{"formula": "TaWSe4", "sg": "P-6m2", "xc": "rev-vdW-DF2", "electronic density of states near the Fermi level (within about 0.4 eV) [states/eV per atom]": 0.369}
{"formula": "trigonal AgAuNi₂Pd₂Sn₂", "sg": "P3m1", "case": "(1+1) SL", "xc": "PBEsol", "electronic density of states near the Fermi level (within about 0.4 eV) [states/eV per atom]": 0.491}
{"formula": "LiAuB2C2", "sg": "P-3m1", "xc": "rVV10", "electronic density of states near the Fermi level (within about 0.4 eV) [states/eV per atom]": 0.263}
{"formula": "Co3Ag", "sg": "P63/mmc", "xc": "r2SCAN", "remark": "doubtful", "electronic density of states near the Fermi level (within about 0.4 eV) [states/eV per atom]": 0.830, "spin polarisation near the Fermi level [%]": -66.28}
{"formula": "monoclinic hafnium zirconium nitride HfZrN₂", "sg": "C2/m", "xc": "PBEsol", "electronic density of states near the Fermi level (within about 0.4 eV) [states/eV per atom]": 0.318}
{"formula": "hexagonal barium platinum arsenide BaPtAs", "sg": "P6₃/mmc", "xc": "LDA", "electronic density of states near the Fermi level (within about 0.4 eV) [states/eV per atom]": 0.577}
{"formula": "HfZrC2", "sg": "C2/m", "xc": "r²SCAN+rVV10", "electronic density of states near the Fermi level (within about 0.4 eV) [states/eV per atom]": 0.133}
{"formula": "hexagonal tungsten nitride WN", "sg": "P6₃/mmc", "xc": "PW91", "electronic density of states near the Fermi level (within about 0.4 eV) [states/eV per atom]": 0.429}
{"formula": "Hf2N", "sg": "P42/mnm", "xc": "PW91", "electronic density of states near the Fermi level (within about 0.4 eV) [states/eV per atom]": 0.421}
{"formula": "Nb", "sg": "Im-3m", "xc": "PBEsol", "electronic density of states near the Fermi level (within about 0.4 eV) [states/eV per atom]": 1.347, "Drude ħω_p (rms average over x, y and z) [eV]": 9.434, "orientation-averaged ρλ product [10⁻¹⁶ Ω m²]": 3.835, "experimental value": "plasma energy = 7.91 eV (from infrared Drude fit, optical), product of resistivity and mean free path = 3.7 10⁻¹⁶ Ω m² (the empirical constant of Goodman and Kuhn)"}
{"formula": "Hf2NbWO8", "sg": "P1", "case": "1 + 1 superlattice", "xc": "LDA", "remark": "doubtful", "electronic density of states near the Fermi level (within about 0.4 eV) [states/eV per atom]": 0.346}
{"formula": "monoclinic tantalum tin selenide TaSnSe₄", "sg": "P2/m", "xc": "PBE", "electronic density of states near the Fermi level (within about 0.4 eV) [states/eV per atom]": 0.362}
{"formula": "MnNi3Al2Zn2", "sg": "P4mm", "case": "2 + 2 superlattice", "xc": "PBE", "electronic density of states near the Fermi level (within about 0.4 eV) [states/eV per atom]": 0.496, "spin polarisation near the Fermi level [%]": -14.09, "largest on-site spin moment [μB]": 2.953}
{"formula": "Pd", "sg": "Fm-3m", "xc": "PBEsol", "remark": "doubtful", "electronic density of states near the Fermi level (within about 0.4 eV) [states/eV per atom]": 1.629}
{"formula": "tetragonal YCu₂SiGe", "sg": "I4mm", "xc": "PBEsol", "electronic density of states near the Fermi level (within about 0.4 eV) [states/eV per atom]": 0.223}
{"formula": "D0a MoNi₃", "xc": "AM05", "electronic density of states near the Fermi level (within about 0.4 eV) [states/eV per atom]": 0.792}
{"formula": "C15 ZrV₂", "sg": "Fd3̄m", "xc": "WC", "electronic density of states near the Fermi level (within about 0.4 eV) [states/eV per atom]": 1.958}
{"formula": "Nb2Re", "sg": "Fmmm", "xc": "PBEsol", "electronic density of states near the Fermi level (within about 0.4 eV) [states/eV per atom]": 0.622}
{"formula": "cubic Ta-Mo-Co compound Ta₂MoCo", "sg": "Fm3̄m", "xc": "revTPSS", "electronic density of states near the Fermi level (within about 0.4 eV) [states/eV per atom]": 0.625, "spin polarisation near the Fermi level [%]": 40.15, "largest on-site spin moment [μB]": 1.087}
{"formula": "fcc Au", "xc": "PBEsol", "electronic density of states near the Fermi level (within about 0.4 eV) [states/eV per atom]": 0.295, "Drude ħω_p (rms average over x, y and z) [eV]": 8.683, "orientation-averaged ρλ product [10⁻¹⁶ Ω m²]": 8.679, "experimental value": "plasma energy = 9 eV (approximate, Drude plasma energy)"}
{"formula": "trigonal molybdenum tungsten nitride MoWN₂", "sg": "P3m1", "case": "(2+2) SL", "xc": "PBE", "electronic density of states near the Fermi level (within about 0.4 eV) [states/eV per atom]": 0.369}
{"formula": "cubic Ag-Li-Bi compound AgLi₂Bi", "sg": "Fm3̄m", "xc": "AM05", "remark": "doubtful: the cell's symmetry or starting geometry may have kept it from a lower structure", "electronic density of states near the Fermi level (within about 0.4 eV) [states/eV per atom]": 0.269}
{"formula": "InNb3", "sg": "Pm-3n", "xc": "PBEsol", "remark": "doubtful: the average over energy may be far from the value at the Fermi level itself, and can even change the other way", "electronic density of states near the Fermi level (within about 0.4 eV) [states/eV per atom]": 1.320}
{"formula": "monoclinic IrPtNi₂GeSi₃", "sg": "Pm", "case": "(2+2) SL", "xc": "PBE", "electronic density of states near the Fermi level (within about 0.4 eV) [states/eV per atom]": 0.268}